At the DFT (r2SCAN) level, LaTiSbO$_{6}$ in No. 149 shows a calculated least direct gap of 3.59 eV.
At the hybrid DFT (HSE06) level, anti-Ruddlesden-Popper Ca$_{4}$Sb$_{2}$O shows a calculated least direct gap of 1.84 eV.
At the hybrid DFT (HSE06) level, MgZn2Se3 in Cc shows a calculated least direct gap of 2.84 eV.
At the r2SCANh level, Ag8Zn3Sc4VF28 in P-1 shows a calculated least direct gap of 0.46 eV, a density of 4.95 g/cm³ and an energy above competing phases of 51 meV/atom.
According to hybrid DFT (HSE06), Ag$_{2}$ZrTe$_{3}$ in No. 12 has a calculated least direct gap of 1.15 eV and a calculated band gap with spin-orbit coupling of 0.85 eV.
At the hybrid DFT (HSE06) level, Ge(SeO$_{3}$)$_{2}$ in No. 14 shows a calculated least direct gap of 5.97 eV and a calculated band gap with spin-orbit coupling of 5.92 eV. When it is measured, the band gap is 5.27 eV (powder, optical diffuse reflectance).
At the hybrid DFT (HSE06) level, LaMo$_{2}$SbO$_{9}$ in No. 15 shows a calculated least direct gap of 4.54 eV, a calculated band gap with spin-orbit coupling of 4.48 eV, a density of 4.39 g/cm³ and an energy above competing phases of -31 meV/atom.
According to hybrid DFT (HSE06), Sb$_{2}$Te$_{2}$S in No. 62 has a calculated least direct gap of 0.89 eV and a calculated band gap with spin-orbit coupling of 0.49 eV.
At the hybrid DFT (HSE06) level, LiMgPO4 in Pnma shows a calculated least direct gap of 7.60 eV.
At the hybrid DFT (HSE06) level, AgNbO3 in Cmcm shows a calculated least direct gap of 2.42 eV. In the lab, AgNbO3 (Pbcm) shows an optical gap of 2.8 eV (roughly, at an unstated temperature, by optical absorption, on a polycrystal).
At the hybrid DFT (HSE06) level, zinc-blende AlN shows a calculated least direct gap of 5.59 eV. In the lab, AlN (F-43m) shows a smallest direct gap of 5.93 eV (film, spectroscopic ellipsometry).
At the hybrid DFT (HSE06) level, β-ZrNI shows a calculated least direct gap of 2.72 eV and a calculated band gap with spin-orbit coupling of 1.03 eV.
According to hybrid DFT (HSE06), AgZnGaSe$_{3}$ in No. 20 has a calculated least direct gap of 1.63 eV and a calculated band gap with spin-orbit coupling of 1.54 eV.
At the hybrid DFT (HSE06) level, Hf$_{3}$SiO$_{8}$ in No. 121 shows a calculated least direct gap of 6.60 eV.
According to hybrid DFT (HSE06), HfGa8C7 in R-3m has a calculated least direct gap of 1.92 eV, a calculated band gap with spin-orbit coupling of 0.55 eV, a density of 6.93 g/cm³ and an energy above competing phases of 419 meV/atom.
At the r2SCANh level, Hg2GeSe4 in I-4 shows a calculated least direct gap of 1.32 eV, a calculated band gap with spin-orbit coupling of 1.20 eV, a density of 6.92 g/cm³ and an energy above competing phases of -10 meV/atom. In the lab, it shows a band gap of 1.17 eV (powder, UV-vis diffuse reflectance), an optical gap of 1.17 eV (at an unstated temperature, by diffuse reflectance) and a density of 7.09 g/cm³ (tetragonal, low-temperature modification, direct experimental density, not X-ray).
At the hybrid DFT (HSE06) level, Zn$_{3}$TeS$_{2}$ in No. 9 shows a calculated least direct gap of 2.64 eV and a calculated band gap with spin-orbit coupling of 2.53 eV.
At the hybrid DFT (HSE06) level, Sr$_{2}$CdAs$_{2}$ in No. 36 shows a calculated least direct gap of 1.28 eV and a calculated band gap with spin-orbit coupling of 1.22 eV.
According to hybrid DFT (HSE06), alpha-GaO(OH) has a calculated least direct gap of 5.47 eV and a calculated band gap with spin-orbit coupling of 5.46 eV. Experimentally, GaO(OH) (α, orthorhombic, Pnma) has an optical gap of 5.27 eV (direct allowed, sol-gel film on quartz annealed at 300 C, UV-VIS absorption).
At the HSE06+D3 level, Ga$_{4}$PbSb$_{2}$Te in No. 121 shows a calculated least direct gap of 0.46 eV, a calculated band gap with spin-orbit coupling of 0.15 eV, a density of 6.21 g/cm³ and an energy above competing phases of 107 meV/atom.
At the hybrid DFT (HSE06) level, LiMgF3 in R3c shows a calculated least direct gap of 10.13 eV.
According to hybrid DFT (HSE06), FeIrSb₄C₆O₆F₂₆ in P1 has a calculated least direct gap of 3.15 eV.
According to hybrid DFT (HSE06), LiCuIn$_{2}$Te$_{4}$ in No. 82 has a calculated least direct gap of 1.52 eV and a calculated band gap with spin-orbit coupling of 1.25 eV.
At the hybrid DFT (HSE06) level, antiperovskite Ca$_{3}$BiN shows a calculated least direct gap of 1.05 eV and a calculated band gap with spin-orbit coupling of 0.63 eV.